Within HSE, rhombohedral AsCaLaTe in R3m is found to have a computed band gap of 1.26 eV.
Within HSE, tetragonal Al5GdLu2O12 in I-42d is found to have a computed band gap of 6.25 eV.
Within HSE, CuRhZrS4 in P4122 is found to have a computed band gap of 1.55 eV.
tetragonal AlMgN4Re in P4122 was studied in HSEsol, where its computed band gap equals 2.77 eV.
Within HSE, CdZn7P16 in C2 is found to have a computed band gap of 1.96 eV.
orthorhombic Be2MgTe3 in Cmc21 was studied in HSE, where its computed band gap equals 3.14 eV.
NiAs-type magnesium telluride in P63/mmc was studied in r²SCAN, where its computed band gap equals 1.35 eV. Measurements on MgTe (F-43m) find a band gap of 3.6 eV.
Within HSE, hexagonal BBa3O3Sb in P63/mmc is found to have a computed band gap of 2.35 eV.
Within r2SCAN+U+rVV10, trigonal Co4O9Te2 in P-3 is found to have a computed band gap of 1.76 eV.
Within HSE, monoclinic O8Te2Zr in C2/c is found to have a computed band gap of 4.37 eV.
Within r2SCANh, rhombohedral Al7CuGeP8S8Zn7 in R3m is found to have a computed band gap of 1.69 eV.
Within HSE, orthorhombic As4Cs4HfTi in I222 is found to have a computed band gap of 1.03 eV.
Within r²SCAN, tetragonal Cu3HRh in P4/mmm is found to have a computed band gap of 0.00 eV.
Within r²SCAN, 6H-BaO3Tc in P63/mmc is found to have a computed band gap of 1.54 eV.
orthorhombic zirconium monogermanide in Cmcm was studied in r2SCAN+rVV10, where its computed band gap equals 0.00 eV. Experimentally, ZrGe (Pnma) has a band gap of 0 eV (metallic, no gap).
triclinic As2GaGeRh4 in P1 was studied in r2SCAN+rVV10, where its computed band gap equals 0.00 eV.